Simulation summary

Boltzmann equation in r2SCAN run on La2CuInSe5 (Pnma) finished: relative coherence contribution to the lattice thermal conductivity at room temperature (BTE, r2SCAN) = 28.40 %, κ_L,max/κ_L,min at room temperature (r2SCAN, BTE) = 2.01, worst-direction phonon thermal conductivity k_ph at room temperature (Boltzmann transport, r2SCAN) = 0.69 W/(m K), average relative linewidth ⟨Γ/ω⟩ at room temperature from the r2SCAN phonon Boltzmann equation = 3.93 %, mean κ_lat at room temperature obtained by solving the phonon Boltzmann equation with r2SCAN force constants = 0.94 W/(m K), average lattice thermal conductivity at room temperature for a grain size of 20 nm (r2SCAN) = 0.659 W/(m K)
HSE06+D3 run on rhombohedral Bi2Te3, temperature: 300 finished: lattice thermal conductivity along the c axis at room temperature (BTE, HSE06) = 1.47 W/(m K); vs expt.: thermal conductivity 0.007 W/(cm K) (along c, 298 K)
DFT-r2SCAN run on CeNi3-type YCo3, ISPIN = 1 finished: heat of formation = 0.14 eV/atom
DFT-r2SCAN run on Magnéli phase V4O7 finished: crystallographic density D_x = 4.76 g cm⁻³, decomposition energy ΔE_d (compound minus competing phases) = -4 meV atom⁻¹, crystal binding energy relative to isolated atoms = 6.18 eV/atom; vs expt.: cohesive energy 6.0567 eV per atom (triclinic, 0 K)
DFT-r2SCAN run on Rb2SeCl6 (No. 225) finished: magnetization M = 0.00 μ_B/atom
DFT-PBEsol run on BaPd2Sn (No. 59) finished: heat of formation = -0.71 eV/atom
Boltzmann equation in r2SCAN+U run on perovskite Mn2FeSbO6 (remark: without scattering by spins) finished: κ_L,max/κ_L,min at room temperature from the r²SCAN+U phonon BTE = 1.10, r2SCAN+U BTE phonon thermal conductivity κ_ph in the direction of poorest heat conduction at room temperature = 3.07 W/(m K), r2SCAN+U BTE lattice thermal conductivity κ_lat at room temperature, averaged over x, y and z = 3.26 W/(m K), r2SCAN+U direction-averaged lattice thermal conductivity κ_L for 50 nm grains at room temperature = 2.4 W/(m K)
DFT-r2SCAN run on Ca5MnO6 (No. 12) finished: magnetization M = 0.00 μ_B/atom
r2SCAN+rVV10 run on K3SiTe3(010) (No. 12) finished: surface energy γ = 0.30 J m⁻²
linear response in r2SCAN run on HfSi2 (No. 180) finished: λ = 0.44
r2SCAN+rVV10 run on Sc6GeTe5 (No. 12) finished: hyperbolic bandwidth = 0.00 eV, C* = 3, L* = 62.6, a* = -3, b* color value (+ yellow, − blue) = 0.0, smallest principal plasma frequency ħω_p = 2.87 eV
DFT-r2SCAN run on CaNi2Cu3 (No. 65) finished: frequency of the softest optical mode at the Brillouin-zone center = 101 1/cm, ω_max(Γ) without LO-TO splitting = 296 1/cm
DFT-r2SCAN run on La2GaN3 (No. 15), temperature: 300 finished: κ_L along c at room temperature (r2SCAN-BTE) = 2.81 W/(m K)
DFT-r2SCAN run on kyanite-type Al2GeO5 finished: atomic volume = 9.7 A^3/atom
DFT-r2SCAN run on AgZn2AlS4(101) (No. 121) (remark: may be polar) finished: surface energy γ = 0.79 J m⁻²
r2SCAN+rVV10 run on Bi4O5Cl2 (No. 14) finished: magnetization M = 0.00 μ_B/atom
r2SCAN+rVV10 run on Nb2Se (C2/m) finished: G-modulus = 62 GPa, Young modulus = 162 GPa
r2SCAN+rVV10 run on Tm2Hg(012) (No. 62) finished: surface energy γ = 1.52 J m⁻²
DFT-r2SCAN run on Lu3Pt4 (No. 148) finished: crystallographic density D_x = 16.04 g cm⁻³, decomposition energy ΔE_d (compound minus competing phases) = -5 meV atom⁻¹, crystal binding energy relative to isolated atoms = 6.43 eV/atom, density of states at the Fermi energy = 0.33 per eV per atom
rev-vdW-DF2 run on YAlCO (No. 166) finished: crystallographic density D_x = 4.50 g cm⁻³, decomposition energy ΔE_d (compound minus competing phases) = 216 meV atom⁻¹
r2SCAN with independent particles and HSE06's gap, at long wavelengths run on MgTa2O6 (No. 60), gap: HSE06, wavelength: 800, thickness: 500 finished: static refractive index in the independent-particle approximation = 2.03, IPA birefringence Δn(0) in the static limit = 0.067; vs expt.: MgTa2O6 (P42/mnm): refractive index 2.18 (along c, direct focusing in a polarizing microscope)
DFT-HSE06 run on CsAlF4 (No. 189), temperature: 300 finished: BTE-calculated κ_latt in the direction of easiest heat flow at room temperature (DFT-HSE06) = 3.93 W/(m K), κ_L,avg (300 K, isotopically pure, BTE, HSE06) = 1.62 W/(m K), 4ph share of the total scattering rate of heat-carrying phonons at room temperature (HSE06 phonon BTE) = 14.7 %, MFP below which phonons contribute 50% of κ_lat at room temperature (HSE06, BTE) = 2.8 nm, κ_L along a at room temperature (HSE06, BTE) = 0.47 W/(m K), HSE06 phonon thermal conductivity in the b direction at room temperature from Boltzmann transport theory = 0.47 W/(m K)
DD-RSH-CAM with spin-orbit coupling run on Mg2CdTeSe2 (No. 36) finished: calculated DD-RSH-CAM minimum direct gap minus fundamental gap = 0.00 eV
DFT-HSE06 run on Ba4Fe2S4I5 (No. 87) finished: calculated minimum direct band gap = 2.53 eV
r2SCAN+rVV10 run on NaCuTiS3 (Pnma) finished: atomic volume = 18.0 A^3/atom
DFT-r2SCAN run on Hf3CSb (Cmcm) finished: crystallographic density D_x = 12.38 g cm⁻³, decomposition energy ΔE_d (compound minus competing phases) = -32 meV atom⁻¹, crystal binding energy relative to isolated atoms = 6.69 eV/atom, density of states at the Fermi energy = 0.39 per eV per atom
DFT-r2SCAN run on HoPt (No. 62) finished: heat of formation = -1.42 eV/atom; vs expt.: formation enthalpy -243.5 kJ/mol (298 K, high temperature calorimetry)
DFT-r2SCAN run on Zr3SnO8 (No. 215) finished: heat of formation = -3.23 eV/atom
DFT-r2SCAN run on tetragonal YOF finished: heat of formation = -4.19 eV/atom; vs expt.: YOF (R-3m): formation enthalpy -1235 kJ/mol, or -4.266 eV/atom (powder, 298 K, oxide melt drop solution calorimetry)
DFT-r2SCAN run on AgGa5Se8 (P-42m) finished: compression modulus = 39 GPa
DFT-r2SCAN run on Ti2GaC MAX phase (No. 194) finished: product λ⟨ω²⟩ of EPC constant and mean square phonon frequency in r2SCAN, with any SOC correction = 283 meV², logarithmic moment ω_log of the Eliashberg spectral function at the r2SCAN level, after any spin-orbit correction = 27.5 meV
DFT-r2SCAN run on TcCoSi4 (I4/mcm), (112) surface, no spin (remark: perhaps lowered by a distortion) finished: surface energy γ = 1.31 J m⁻²